Simulation summary

According to BEEF-vdW, Sc$_2$Rh$_4$TlAl in No. 123 has a volume of 16 Å³/atom.

At the WC level, TiAgIn in No. 12 shows a D(E) averaged from about 0.2 eV below to about 0.2 eV above E$_F$ of 0.750 states/eV per atom, a spin polarisation in the vicinity of the Fermi level of -25.43 % and a max. atomic spin moment m$_s$ of 0.454 μ_B.

At the v2-sregTM level, a (110) slab of IrRhZnGa in No. 216 (film thickness 8.5 Å) (remark: doubtful) shows a D(E) averaged from about 0.2 eV below to about 0.2 eV above E$_F$ of 0.534 states/eV per atom.

At the vdW-DF2 level, a (11-20) slab of B$_4$PAsSb$_2$ in No. 160 (film thickness 5.2 Å) (remark: doubtful: it includes the strain energy of another functional's geometry) shows a surface energy per unit area of 1.0 J/m^2.

At the HSE06+D3(BJ) level, In$_6$TeSeF$_{14}$ in No. 8 shows a calculated energy gap of 3.3 eV.

At the BLYP level, a (11-20) slab of MgCd$_2$ZnS$_4$ in No. 160 (film thickness 10.0 Å) shows a calculated direct gap E$_g$,dir of 2.023 eV.

At the DFT-PBEsol level, Ti$_3$TaCoAl$_5$ in No. 99 shows a volume of 15 Å³/atom.

According to DFT-HSE06, Mn substituting for Mg in D019 Mg$_3$Y (1 out of 18) has a substitutional energy of 0.3 eV.

According to DFT-PBEsol, Be2Zn2Te3S in Cm has an E$_{form}$ of -0.4 eV atom⁻¹.

At the DFT-r2SCAN level, a neutral vacancy on the N sublattice (next to 4 Sc and 2 Ti) in Sc$_3$TiN$_4$ in No. 65 (periodic cell with 32 atoms) shows a D(E) averaged from about 0.4 eV below to about 0.4 eV above E$_F$ of 0.225 states/eV per atom.

According to r2SCAN+SOC, a (10-10) slab of La$_3$Te$_2$S in No. 164 (film thickness 11.2 Å) has a work function of 3.2 eV.

At the DFT-HSE06 level, a (0001) slab of TaW$_2$Mo$_2$ in No. 166 (film thickness 9.1 Å) (remark: doubtful: it includes the strain energy of another functional's geometry) shows a surface energy per unit area of 3.4 J/m^2.

At the r2SCAN+D3(BJ) level, a (10-10) slab of Hf$_2$AlC MAX phase (film thickness 11.2 Å) shows a work function of 3.9 eV.

According to DFT-HSE06, a (100) slab of CdHg$_2$Zn$_2$Te$_5$ in No. 119 (film thickness 6.7 Å) has a calculated energy gap of 1.7 eV.

According to DFT-HSE06, a neutral vacancy on the Bi sublattice (next to 3 Au and 3 Cu) in AuCu$_3$Sn$_2$Bi$_2$ in No. 156 (32-atom supercell, elemental reference states) (remark: doubtful: it includes the strain energy of another functional's geometry) has an E$_{form}$ of 0.9 eV.

According to DFT-HSE06, a neutral P vacancy in SrLa2P2N6 in P-1 (33-atom cell, from the pure elements) (remark: doubtful: it includes the strain energy of another functional's geometry) has an E$_{form}$ of 5.4 eV.

At the HISS level, a (001) slab of KAuS$_3$ in No. 15 (film thickness 6.9 Å) shows an ionisation energy of 5.9 eV.

According to DFT-PBEsol, Ru substituting for Al in 2H delafossite cuprous aluminate (with 5.56% ruthenium) has a calculated largest eigenvalue gap in the neighborhood of the Fermi level of 1.309 eV and a calculated electronic gap between occupied and empty levels of 0.115 eV.

At the MACE-MPA-0 (machine-learned potential) level, a neutral vacancy on the O sublattice (next to 1 Ge and 2 Ti) in TiGeO$_4$ in No. 18 (24-atom supercell, elemental reference states) shows an E$_{form}$ of 4.5 eV.

At the BEEF-vdW level, Sn$_2$CdHgSe$_4$ in No. 6 shows a volume of 35 Å³/atom.

At the DFT-HSE06 level, Ta substituting for Ti in ordered Hf$_{0.8}$Ti$_{0.2}$C in No. 87 (1 out of 4) shows a D(E) averaged from about 0.4 eV below to about 0.4 eV above E$_F$ of 0.102 states/eV per atom.

At the SG4 level, neutral Ge on the Ag site (10-fold site) in Ag$_5$Ge$_2$O$_6$ in No. 162 (39-atom supercell, elemental reference states) (remark: doubtful: it includes the strain energy of another functional's geometry) shows an E$_{form}$ of -0.7 eV.

According to HISS, Nb substituting for Zr in Ba$_2$ZrTiO$_6$ in No. 225 (1 out of 4) has a calculated largest eigenvalue gap in the neighborhood of the Fermi level of 4.204 eV and a calculated electronic gap between occupied and empty levels of 0.000 eV. When undoped Ba2ZrTiO6 (alloy, Pm-3m) is measured, the band gap is 3.3 eV (diffuse reflectance).

At the r2SCAN+SOC level, neutral Pd on the Ag site in Pd$_2$AgZn in No. 225 (32-atom supercell, elemental reference states) shows an E$_{form}$ of 0.0 eV.